Within DFT (PBEsol), ordered InP0.125As0.875 [I-42m] ((110) plane strained biaxially by -0.75%) is found to have a cell volume per atom of 27.6 Å^3/atom.
Within rev-vdW-DF2, CrFeCl3Br3 [R3] is found to have a cell volume per atom of 24.5 Å^3/atom.
Within rev-vdW-DF2, HfSi3C3Sn [P3m1] is found to have a cell volume per atom of 13.8 Å^3/atom.
Within DFT (PBEsol), indium oxide [R-3] is found to have a cell volume per atom of 13.5 Å^3/atom. When In2O3 (R-3c) is measured, the volume is 12.61 Å³/atom (diffraction).
NaInO [P4222] was studied in r2SCAN meta-GGA, where its cell volume per atom equals 21.2 Å^3/atom.
TiSiO4 [I-4] was studied in MACE-MPA-0 (machine-learned potential), where its cell volume per atom equals 19.3 Å^3/atom.
Within PET-OMat-S (machine-learned potential), TiBiO3 [R3m] is found to have a cell volume per atom of 13.0 Å^3/atom.
Within r2SCAN meta-GGA, Ge2BiSb3Te8 [Cm] (-1.5% [010] uniaxial strain) is found to have a cell volume per atom of 31.6 Å^3/atom.
silver [R-3m] (-3% [1-100] uniaxial strain) was studied in SCC-DFTB (tight binding), where its cell volume per atom equals 19.2 Å^3/atom. In experiments on unstrained Ag (Fm-3m), the volume is 17.06 Å³/atom (diffraction).
Zn2CaP2 [P-3m1] ((10-10) plane strained biaxially by -1.5%) was studied in MACE-MPA-0+D3(BJ) (machine-learned potential), where its cell volume per atom equals 18.2 Å^3/atom. As measured, unstrained Zn2CaP2 (P-3m1) has a volume of 19.31 Å³/atom (diffraction).
NbVCSi [R3m] was studied in DFT (PBEsol), where its cell volume per atom equals 12.7 Å^3/atom.
W3Ti [P2/m] (+1.5% [001] uniaxial strain) was studied in EAM (force field), where its cell volume per atom equals 16.4 Å^3/atom.
Within DFT (PBEsol), beta-tin nitride [P63/m] is found to have a cell volume per atom of 16.6 Å^3/atom.
ordered HgSe0.8Te0.2 [I-4m2] was studied in Stillinger-Weber (force field), where its cell volume per atom equals 29.2 Å^3/atom.
Within DFT (PBE), SnCu3Ag3Sb [Pmm2] (at a pressure of 4 GPa) is found to have a cell volume per atom of 16.7 Å^3/atom.
Within DFT (PBE), Hf5TaN6 [Amm2] (+1.6% biaxial strain in the (001) plane) is found to have a cell volume per atom of 11.8 Å^3/atom.
In2Tl [P6/mmm] was studied in PET-OMAD-S (machine-learned potential), where its cell volume per atom equals 26.8 Å^3/atom.
Within r2SCAN meta-GGA, BiRb3 [Fm-3m] (at a pressure of 2 GPa) is found to have a cell volume per atom of 40.0 Å^3/atom.
Within DFT (PBE), ordered Ga1.5Al1.5N2As [Cm] is found to have a cell volume per atom of 14.6 Å^3/atom.
WPBi [Pmn21] was studied in PET-OMAD-S (machine-learned potential), where its cell volume per atom equals 20.5 Å^3/atom.
Within PET-OMat-S (machine-learned potential), L12 NiFe3 [Pm-3m] ((111) plane strained biaxially by -2.4%) is found to have a cell volume per atom of 10.0 Å^3/atom.
Within DFT (PBEsol), orthorhombic ditungsten carbide (+1.6% [001] uniaxial strain) is found to have a cell volume per atom of 12.4 Å^3/atom.
Within PET-MAD-S 1.6 (machine-learned potential), AuHgSn8 [C222] (+0.8% uniaxial strain along [100]) is found to have a cell volume per atom of 26.5 Å^3/atom.
cubic perovskite lead metastannate was studied in CHGNet 0.3.0 (machine-learned potential), where its cell volume per atom equals 14.1 Å^3/atom. In the lab, PbSnO3 (Fd-3m) shows a volume of 15.39 Å³/atom (diffraction).